formula; space group; case; functional; average volume per atom [Å3/atom]; expt.
D88 pentatitanium trisilicide; -; -; r²SCAN; 15.3; volume 15.57 Å³/atom (diffraction)
H-lanthanum borate; -; -; HSE; 12.9; volume 12.86 Å³/atom (diffraction)
ZnCu₂SiTe₂Se₂; P1; -; r²SCAN+rVV10; 23.4; -
MnGaSi; I4/mmm; -; r²SCAN; 13.2; -
Cd₂HgTe₃; Cc; -; r²SCAN; 35.3; -
AlFe₈NbHf₂; R3m; -; r²SCAN; 13.8; -
SnGa₂Y₂Ge₂O₁₂; P-1; nonmagnetic calculation; r²SCAN+U+rVV10; 13.1; -
Pb3Zr2TiO9; P3m1; -; r²SCAN; 13.9; -
Sc₄SiS₂; Cmmm; -; r²SCAN; 20.3; -
V3N2; Pmn21; -; r²SCAN; 9.7; -
Mo₆AgS₈; R-3; -; r²SCAN; 18.3; -
corundum-type titanium(III) oxide; R-3c; -; r²SCAN; 10.3; volume 10.53 Å³/atom (diffraction)